{"compound": "MgAl2O4 (magnesium aluminate)", "space_group": "Cmcm", "system": "tellurium-on-aluminum substitution, site fraction 1/12", "method": "HSE06", "calculated widest band gap in the vicinity of the Fermi level [eV]": 1.983, "calculated E_gap (HOMO-LUMO) [eV]": 1.983, "total spin magnetic moment of the cell [μB]": 1}
{"compound": "InSiTe3", "space_group": "P-31m", "method": "HSE06", "calculated widest band gap in the vicinity of the Fermi level [eV]": 0.967, "calculated E_gap (HOMO-LUMO) [eV]": 0.967}
{"compound": "Ag2CO3 (silver carbonate)", "space_group": "P21/m", "method": "HSE06", "calculated widest band gap in the vicinity of the Fermi level [eV]": 2.053, "calculated E_gap (HOMO-LUMO) [eV]": 2.053, "observed": "band gap = 2.36 eV (monoclinic, powder, UV-vis diffuse reflectance)"}
{"compound": "TiCu2Rb2Te4", "space_group": "C222", "system": "antimony-on-tellurium substitution, site fraction 1/16", "method": "HISS", "remark": "doubtful", "calculated widest band gap in the vicinity of the Fermi level [eV]": 0.785}
{"compound": "orthorhombic beryllium silicon nitride", "system": "tin-on-silicon substitution, site fraction 1/8", "method": "HSE06", "remark": "doubtful: the cell isn't fully relaxed", "calculated widest band gap in the vicinity of the Fermi level [eV]": 6.232, "calculated E_gap (HOMO-LUMO) [eV]": 6.232}
{"compound": "Ag2BaF8", "space_group": "I422", "system": "copper-on-silver substitution, site fraction 1/6", "method": "r2SCAN+rVV10", "calculated widest band gap in the vicinity of the Fermi level [eV]": 1.500, "calculated E_gap (HOMO-LUMO) [eV]": 1.500}
{"compound": "Ga3InP3Sb", "space_group": "Pm", "system": "neutral gallium on the indium site, periodic cell with 32 atoms", "method": "HSE06", "calculated widest band gap in the vicinity of the Fermi level [eV]": 0.595, "calculated E_gap (HOMO-LUMO) [eV]": 0.595}
{"compound": "wurtzite-stannite HgCu2SiS4", "system": "rhenium-on-mercury substitution, site fraction 1/4", "method": "LDA", "remark": "doubtful", "calculated widest band gap in the vicinity of the Fermi level [eV]": 0.346}
{"compound": "LiBr (lithium bromide)", "space_group": "F-43m", "method": "evGW0@r2SCAN", "calculated widest band gap in the vicinity of the Fermi level [eV]": 7.774, "calculated E_gap (HOMO-LUMO) [eV]": 7.774, "observed": "LiBr (Fm-3m): band gap = 7.6 eV"}
{"compound": "AgYS2", "space_group": "C2/m", "method": "TM", "calculated widest band gap in the vicinity of the Fermi level [eV]": 2.104, "calculated E_gap (HOMO-LUMO) [eV]": 2.104}
{"compound": "InB3N4", "space_group": "P3m1", "system": "neutral interstitial boron, periodic cell with 32 atoms", "method": "HSE06", "calculated widest band gap in the vicinity of the Fermi level [eV]": 1.073, "calculated E_gap (HOMO-LUMO) [eV]": 0.000}
{"compound": "CoRuSrO6", "space_group": "P312", "system": "neutral interstitial strontium, periodic cell with 27 atoms", "method": "HSE03", "remark": "doubtful", "calculated widest band gap in the vicinity of the Fermi level [eV]": 1.520, "calculated E_gap (HOMO-LUMO) [eV]": 1.520, "total spin magnetic moment of the cell [μB]": 3, "largest atomic spin magnetic moment [μB]": 2.037}
{"compound": "Mg3BN3 (magnesium boron nitride)", "space_group": "P63/mmc", "method": "optB88-vdW", "calculated widest band gap in the vicinity of the Fermi level [eV]": 1.422, "calculated E_gap (HOMO-LUMO) [eV]": 1.422}
{"compound": "Tl2RbCsI4", "space_group": "P2/m", "system": "neutral rubidium monovacancy, periodic cell with 32 atoms", "method": "HSE06", "calculated widest band gap in the vicinity of the Fermi level [eV]": 3.663, "calculated E_gap (HOMO-LUMO) [eV]": 0.000}
{"compound": "MoWS2Se2", "space_group": "Pmn21", "system": "niobium-on-tungsten substitution, site fraction 1/4", "method": "HSE06", "calculated widest band gap in the vicinity of the Fermi level [eV]": 0.735, "calculated E_gap (HOMO-LUMO) [eV]": 0.000, "observed": "MoWS2Se2 (alloy, P63/mmc): optical gap = 1.74 eV (nanostructure, UV-Vis absorbance)"}
{"compound": "LiTl2FeF6", "space_group": "Fm-3m", "method": "DD-r2SCANH", "calculated widest band gap in the vicinity of the Fermi level [eV]": 5.029, "calculated E_gap (HOMO-LUMO) [eV]": 5.029, "largest atomic spin magnetic moment [μB]": 4.347}